Calculated properties

HSE06 run on zinc aluminate spinel (Fd-3m) finished: theoretical smallest direct gap = 5.95 eV
HSE06 run on PbO (P4/nmm) finished: theoretical smallest direct gap = 2.82 eV [measured: smallest direct gap = 2.84 eV (300 K, optical absorption)]
r²SCAN0 run on Ba(IO3)2·H2O (C2/c) finished: theoretical smallest direct gap = 6.48 eV
evGW0 run on mixed-valence perovskite CsAuCl₃, on the r2SCAN+rVV10 structure finished: theoretical smallest direct gap = 1.35 eV
LDA run on CuSCN (copper(I) thiocyanate) (Pbca) finished: theoretical smallest direct gap = 2.20 eV [measured: CuSCN (rhombohedral beta-CuSCN, R3m): smallest direct gap = 3.84 eV (film, UV-vis absorption)]
r²SCANh run on danburite (CaSi₂B₂O₈) finished: theoretical smallest direct gap = 7.43 eV
MS2 run on Na6 O1 S8 Si3 (P2₁/c) finished: theoretical smallest direct gap = 4.28 eV
PBE0 run on Cu1 Hg1 O6 Se2 (P2₁/c), on the r2SCAN structure finished: theoretical smallest direct gap = 4.64 eV
HSE06 run on K2Si2O5 (Cc) finished: theoretical smallest direct gap = 6.08 eV
PBEsol run on Cu1 Nb2 Se12 Tl3 (P2₁/c) finished: theoretical smallest direct gap = 0.91 eV
HISS run on chalcopyrite zinc tin arsenide, on the r2SCAN+rVV10 structure finished: theoretical smallest direct gap = 1.09 eV [measured: band gap = 0.7 eV (polycrystal, thermal gap from Arrhenius slope of high-temperature conductivity)]
r²SCANh run on Ba1 Cu1 O5 Tm2 (Pnma) (remark: 4f levels left out) finished: theoretical smallest direct gap = 3.01 eV
vdW-DF-cx run on Cs1 Te3 Tm1 Zn1 (Cmcm) (remark: 4f levels left out) finished: theoretical smallest direct gap = 1.29 eV
r²SCAN0 run on tetragonal barium titanate (P4mm) finished: theoretical smallest direct gap = 4.88 eV [measured: smallest direct gap = 3.05 eV (298 K, optical absorption)]
revPBE run on Ga1 K1 Se4 Sn1 (I222) finished: theoretical smallest direct gap = 1.90 eV [measured: Ga1 K1 Se4 Sn1 (γ, cubic, Pa-3): band gap = 2.1 eV]
HSE06, corrected for spin-orbit coupling run on Bi1 Cd1 Cl1 O2 (P2₁/m) finished: theoretical smallest direct gap = 4.19 eV
DD-RSH-CAM with spin-orbit coupling run on orthorhombic cesium lead bromide (Pnma), on the r2SCAN+rVV10 structure finished: theoretical smallest direct gap = 2.32 eV
B3LYP run on schafarzikite (FeSb₂O₄) finished: theoretical smallest direct gap = 2.51 eV
r²SCAN+rVV10, corrected for spin-orbit coupling run on Mo1 O7 Te1 Zn2 (P2₁) finished: theoretical smallest direct gap = 3.76 eV
revPBE run on mullite-type PbAlO(BO₃) finished: theoretical smallest direct gap = 3.45 eV
r2SCAN run on wurtzite gallium nitride finished: theoretical smallest direct gap = 2.35 eV [measured: band gap = 3.4 eV (hexagonal)]
HSE06 run on Mn5 O12 Si3 (Ia-3d) finished: theoretical smallest direct gap = 2.83 eV
r²SCAN+D4 run on cubic perovskite rubidium cobalt fluoride finished: theoretical smallest direct gap = 1.86 eV
B3LYP run on Tl₆SeI₄ (thallium selenoiodide) (P4/mnc), on the r2SCAN+rVV10 structure (remark: it relaxed far from the starting structure) finished: theoretical smallest direct gap = 2.39 eV [measured: band gap = 1.86 eV]
DD-RSH-CAM with spin-orbit coupling run on monoclinic Sr₂CaWO₆, on the r2SCAN structure finished: theoretical smallest direct gap = 6.04 eV [measured: band gap = 3.6 eV (powder, diffuse reflectance)]
B3LYP run on Ba4 Cl2 Ge3 S9 (P6₃) finished: theoretical smallest direct gap = 4.02 eV [measured: band gap = 2.91 eV (hexagonal)]
DD-RSH-CAM run on Cu2 S4 Sn1 Tl2 (Ibam), on the r2SCAN structure finished: theoretical smallest direct gap = 1.88 eV
DD-RSH-CAM with spin-orbit coupling run on orthorhombic zinc silicon nitride, on the r2SCAN structure finished: theoretical smallest direct gap = 5.93 eV
r²SCAN0 run on iridarsenite (iridium diarsenide), on the r2SCAN structure finished: theoretical smallest direct gap = 2.31 eV
PBE0 run on In4Te3 (Pnnm), on the r2SCAN+rVV10 structure finished: theoretical smallest direct gap = 1.01 eV [measured: band gap = 0.48 eV (In4Se3 type, orthorhombic, direct)]
LDA run on hexagonal La2O3 (P-3m1) finished: theoretical smallest direct gap = 3.81 eV [measured: La2O3 (C-form, Ia-3): optical gap = 5.6 eV (film, onset of strong absorption, UV absorption edge)]
B3LYP run on AlH₃ (aluminum hydride) (R-3c) finished: theoretical smallest direct gap = 3.41 eV [measured: optical gap = 3.72 eV (powder, UV-vis diffuse reflectance absorption edge)]